Computed values

| Crystal | Space group | System | experiment | Theory | Remark | Result |
|---|---|---|---|---|---|---|
| Cu3Pt | #139 | (100) slab, 3.7 Å thick film | - | r2SCAN+D3(BJ)+SOC | doubtful: it includes the strain energy of another functional's geometry | E_surf 2.4 J/m2 |
| ZnBeGe2As4 | #82 | (100) slab, 13.8 Å thick film | - | r2SCAN+D3(BJ)-ATM | - | ionisation energy 5.3 eV |
| gallium monoarsenide | #136 | (100) slab, 6.9 Å thick film | GaAs (F-43m): surface energy 0.73 J/m² (single crystal, (110) face, indentation bend fracture) | CHGNet 0.3.0 (machine-learned potential) | - | E_surf 0.1 J/m2 |
| Al4Pt2Rh | #166 | (0001) slab, 13.7 Å thick film | - | TM | - | electronic density of states near the Fermi level (within about 0.2 eV) 0.130 states/eV per atom |
| ScSCl | Pmmn | sheet, 1 layer | - | r2SCAN+D3(BJ) | - | energy of cleavage 0.3 J/m2 |
| lanthanum fluoroselenide | #194 | (11-20) slab, 4.2 Å thick film | bulk LaSeF (P63/mmc): band gap 2.81 eV (powder, diffuse reflectance) | DFT-LDA | - | calculated E_gap 1.7 eV |
| Ba2Ta5O9 | P4/mmm | neutral O vacancy (site 1 of 4), 32-atom cell | - | r2SCAN meta-GGA | - | electronic density of states near the Fermi level (within about 0.4 eV) 0.186 states/eV per atom |
| Al3Ca4Si | #25 | - | - | HSE06 hybrid DFT | - | electronic density of states near the Fermi level (within about 0.4 eV) 0.407 states/eV per atom |
| Zn2YGe2 | #63 | (001) slab, 4.0 Å thick film | - | HSE06 hybrid DFT | doubtful: it includes the strain energy of another functional's geometry | E_surf 0.9 J/m2 |
| Ir3Ca5O12 | #189 | Pb-for-Ca substitution (PbCa) (6-fold site), 1-in-10 replacement | - | PET-OMAD-S (machine-learned potential) | - | substitution energy 4.0 eV |
| potassium gallium disulfide | #33 | - | - | DFT (PBEsol) | - | electron effective mass 0.37 m_0 |
| germanium ditelluride | #15 | (001) slab, 20.1 Å thick film | - | HSE06 hybrid DFT | doubtful: this k-mesh is coarse for a metal | ionisation energy 5.7 eV |